Simulation summary

Measurements on BN (P-6m2) find an optical gap of 5.83 eV (film, 1 layer, UV-vis absorption). A sheet of BN (P-6m2) (N = 3 layers) was studied in GGA-PBE, where its calculated bandgap equals 4.4 eV. Experiment gives bulk ZnS2 (Pa-3) a band gap of 2.7 eV. The (001) surface of ZnS2 (Pa-3) (12.0 Å film) was studied in HSE06@PBE, where its calculated bandgap equals 2.5 eV.